Computed values

ZrPt$_{2}$Se$_{6}$ (zirconium platinum selenide) (space group P$\bar{3}$m1, no. 164); rev-vdW-DF2; volume 22.8 Å³/atom
Zr-Cu compound Zr$_{3}$Cu$_{2}$ (space group I4/mmm, no. 139), at 4 GPa; HSEsol; volume 17.5 Å³/atom
Hf-Zr-Mo-Pd compound HfZrMoPd (space group P4mm, no. 99); PBEsol; volume 17.8 Å³/atom
CaH$_{4}$S$_{2}$Br$_{2}$ (space group C2/m, no. 12); r²SCAN; volume 21.7 Å³/atom
Sc$_{3}$Al$_{2}$AgSe$_{8}$ (scandium aluminum silver selenide) (space group R3m, no. 160); SCAN+rVV10; volume 23.6 Å³/atom
Te2O2I7Br (space group P1); r²SCAN+rVV10; volume 37.5 Å³/atom
HfTiTa8Mo2 (space group P-1); PBEsol; volume 17.4 Å³/atom
NaIrSeS (space group Cm, no. 8); HISS+SOC; volume 19.1 Å³/atom
lanthanum yttrium oxide (space group P6$_{3}$/mmc, no. 194); SevenNet-0+D3(BJ) (machine-learned potential); volume 16.7 Å³/atom
Zr-Rh-Ni compound Zr$_{6}$RhNi (space group Pm$\bar{3}$, no. 200); PBEsol; volume 19.0 Å³/atom
LaTaC2 (space group R-3m); LDA; volume 14.0 Å³/atom
niobium gallium carbide MAX phase; GAM; volume 14.3 Å³/atom
CdCl2 (space group P3m1); r²SCAN+D3(BJ); volume 24.8 Å³/atom [experimental value: CdCl2 (R-3m): volume = 24.94 Å³/atom (diffraction)]
AuAlS$_{2}$ (gold aluminum sulfide) (space group P2/c, no. 13); HSE06; volume 18.8 Å³/atom
Li$_{4}$Se$_{3}$S (space group P3m1, no. 156); HSE06; volume 18.6 Å³/atom
Rb$_{4}$Au$_{2}$HCl (space group P2/m, no. 10); HISS; volume 38.1 Å³/atom
Ta-Mo compound TaMo$_{7}$ (space group Cmmm, no. 65); r²SCAN; volume 15.9 Å³/atom
Ta-Nb-Mo compound TaNbMo$_{3}$ (space group I4mm, no. 107); SevenNet-0 (machine-learned potential); volume 16.8 Å³/atom
GaAl$_{2}$BN$_{4}$ (space group Pm, no. 6); PBEsol; volume 9.4 Å³/atom
LaCoNiAs$_{2}$ (lanthanum cobalt nickel arsenide) (space group I$\bar{4}$m2, no. 119), -2% uniaxial strain along [001]; optB86b-vdW; volume 17.0 Å³/atom
CrSnO4 (space group Cmmm); SOGGA; volume 10.8 Å³/atom
SrCaZnGa (space group Amm2); AM05; volume 27.7 Å³/atom
Nb-W-Mo compound Nb$_{4}$WMo (space group P$\bar{3}$m1, no. 164); HSE06; volume 16.9 Å³/atom
rhombohedral potassium niobium oxide (space group R3m, no. 160); PET-OMAD-S (machine-learned potential); volume 12.9 Å³/atom [experimental value: KNbO3 (P4mm): volume = 12.98 Å³/atom (diffraction)]
Ti-Ta-W compound TiTaW$_{2}$ (space group F$\bar{4}$3m, no. 216); TPSS; volume 16.2 Å³/atom
Sn$_{6}$Si$_{3}$Ge (space group R3m, no. 160), at 6 GPa; N12; volume 26.1 Å³/atom
LaGaF6 (space group R-3); SevenNet-l3i5 (machine-learned potential) (remark: doubtful); volume 19.2 Å³/atom
RbGaH$_{4}$ (rubidium gallium hydride) (space group F$\bar{4}$3m, no. 216), +0.5% biaxial strain in the (111) plane; PBEsol; volume 17.1 Å³/atom
cubic BAs (space group F-43m), +3% uniaxial strain along [001]; GFN1-xTB (tight binding); volume 13.3 Å³/atom [experimental value: unstrained BAs (F-43m): volume = 13.63 Å³/atom (diffraction)]
In2Te (space group Cmcm), -2% biaxial strain in the (100) plane; vdW-DF-cx; volume 30.0 Å³/atom
LiCa$_{2}$PSe (space group P4/mmm, no. 123), -4.5% biaxial strain in the (001) plane; LAK; volume 24.4 Å³/atom
Y-Zr-Sn compound YZrSn$_{4}$ (space group F$\bar{4}$3m, no. 216); LDA; volume 24.3 Å³/atom